DFT results

Formula & Space group & System & Functional & Remark & Result & experiment \\
\hline
InGaO3 & P63/mmc & oxygen-site phosphorus (P_O) (3-fold site), 1/18 substitution & HSE06@PBE & - & theoretical largest gap near EF 1.145 eV; theoretical energy separation between the highest filled and lowest empty states 1.145 eV; M_tot per cell 1 Bohr magnetons; largest single-site spin moment (m_max) 0.274 Bohr magnetons & undoped InGaO3 (β-Ga2O3 type, C2/m): band gap = 3.3 eV (approximate) \\
LaYTa2O8 & P2 & oxygen-site chlorine (Cl_O) (site 1 of 4), x_Cl = 12.5% & WC & - & theoretical largest gap near EF 3.811 eV; theoretical energy separation between the highest filled and lowest empty states 0.050 eV & - \\
WMoTe4 & P-6m2 & tellurium-site bromine (Br_Te) (next to 3 W), x_Br = 25% & rVV10 & - & theoretical largest gap near EF 0.288 eV; theoretical energy separation between the highest filled and lowest empty states 0.000 eV & - \\
WMo3S5Se3 & Pm & - & r²SCAN+D3(BJ)-ATM & - & theoretical largest gap near EF 0.846 eV; theoretical energy separation between the highest filled and lowest empty states 0.846 eV & - \\
SnSiO4 & P-421m & N substituting for O (4-fold site), 6.25% N & HSE06@PBE & - & theoretical largest gap near EF 1.785 eV; theoretical energy separation between the highest filled and lowest empty states 1.760 eV; M_tot per cell 1 Bohr magnetons; largest single-site spin moment (m_max) 0.255 Bohr magnetons & - \\
Hf3ZrO8 & I-42m & neutral H interstitial, 24-atom cell & DFT-LDA & - & theoretical largest gap near EF 3.724 eV; theoretical energy separation between the highest filled and lowest empty states 0.000 eV & - \\
β-GaAlO3 & C2/m & Pb substituting for Ga, 25% Pb & HSE & - & theoretical largest gap near EF 1.531 eV; theoretical energy separation between the highest filled and lowest empty states 0.565 eV; M_tot per cell 0.992 Bohr magnetons; largest single-site spin moment (m_max) 0.243 Bohr magnetons & GaAlO3 (alloy, R-3c): band gap = 6.45 eV (film, XPS energy-loss onset) \\
Sc3InN4 & Pmmm & - & DFT-LDA & - & theoretical largest gap near EF 0.614 eV; theoretical energy separation between the highest filled and lowest empty states 0.614 eV & - \\
LiSrN & P42/mmc & neutral native strontium interstitial (Sr_i), 24-site supercell & r²SCANh & - & theoretical largest gap near EF 0.815 eV; theoretical energy separation between the highest filled and lowest empty states 0.000 eV & - \\
CsTlPb2F6 & R3 & neutral lead vacancy (V_Pb) (site 2 of 2), 30-site supercell & GGA-PBE & doubtful & theoretical largest gap near EF 2.578 eV; theoretical energy separation between the highest filled and lowest empty states 0.930 eV & - \\
SnO & Pmn21 & neutral H interstitial, under +2.4% of biaxial strain in the (010) plane, 32-atom cell & HSE & - & theoretical largest gap near EF 1.051 eV; theoretical energy separation between the highest filled and lowest empty states 0.636 eV; M_tot per cell 1 Bohr magnetons; largest single-site spin moment (m_max) 0.065 Bohr magnetons & undoped SnO (P4/nmm): band gap = 0.7 eV \\
K2HgO2 & I4/mmm & mercury-site antimony (Sb_Hg), 1/5 substitution & HSE06@PBE & - & theoretical largest gap near EF 1.790 eV; theoretical energy separation between the highest filled and lowest empty states 1.280 eV; M_tot per cell 1 Bohr magnetons; largest single-site spin moment (m_max) 0.173 Bohr magnetons & - \\
ScZnInO4 & Imma & - & HSE & - & theoretical largest gap near EF 3.830 eV; theoretical energy separation between the highest filled and lowest empty states 3.830 eV & - \\
cubic barium difluoride & - & - & GGA-PBE & - & theoretical largest gap near EF 6.653 eV; theoretical energy separation between the highest filled and lowest empty states 6.653 eV & band gap = 10.6 eV \\
In3P2As & P3m1 & - & HSE & - & theoretical largest gap near EF 0.967 eV; theoretical energy separation between the highest filled and lowest empty states 0.967 eV & - \\
ZrSnS4 & P-3m1 & zirconium-site titanium (Ti_Zr), 1/4 substitution & HSE & - & theoretical largest gap near EF 1.449 eV; theoretical energy separation between the highest filled and lowest empty states 1.449 eV & - \\
lithium chromite (LiCrO2) & C2/m & oxygen-site fluorine (F_O), 1/16 substitution & r²SCAN0 & - & theoretical largest gap near EF 2.471 eV; theoretical energy separation between the highest filled and lowest empty states 1.820 eV; M_tot per cell 1 Bohr magnetons; largest single-site spin moment (m_max) 2.748 Bohr magnetons & - \\
LaYAl2O6 & R32 & - & r²SCAN & - & theoretical largest gap near EF 5.059 eV; theoretical energy separation between the highest filled and lowest empty states 5.059 eV & - \\
In3AlN4 & P3m1 & neutral N vacancy (site 1 of 4), 32-atom cell & GGA-PBEsol & - & theoretical largest gap near EF 0.810 eV; theoretical energy separation between the highest filled and lowest empty states 0.000 eV & - \\
ScCdInO4 & R3m & - & B3LYP+D3(BJ) & - & theoretical largest gap near EF 3.031 eV; theoretical energy separation between the highest filled and lowest empty states 3.031 eV & - \\
WSeTe & P-6m2 & neutral Se-on-Te antisite, 24-atom cell & PBE0@PBE & doubtful: the step to a band edge, which was taken from another method's bands, may not hold here & theoretical largest gap near EF 1.857 eV; theoretical energy separation between the highest filled and lowest empty states 1.857 eV & - \\
Mo4S4SeTe3 & Pm & - & r²SCAN & - & theoretical largest gap near EF 0.871 eV; theoretical energy separation between the highest filled and lowest empty states 0.871 eV & - \\
K2NaNb3O9 & P3m1 & neutral interstitial copper (Cu_i), 30-site supercell & GGA-PBE & - & theoretical largest gap near EF 0.754 eV; theoretical energy separation between the highest filled and lowest empty states 0.000 eV & - \\
SnSi2Ge3 & I-4m2 & - & PBE0 & - & theoretical largest gap near EF 1.560 eV; theoretical energy separation between the highest filled and lowest empty states 1.560 eV & - \\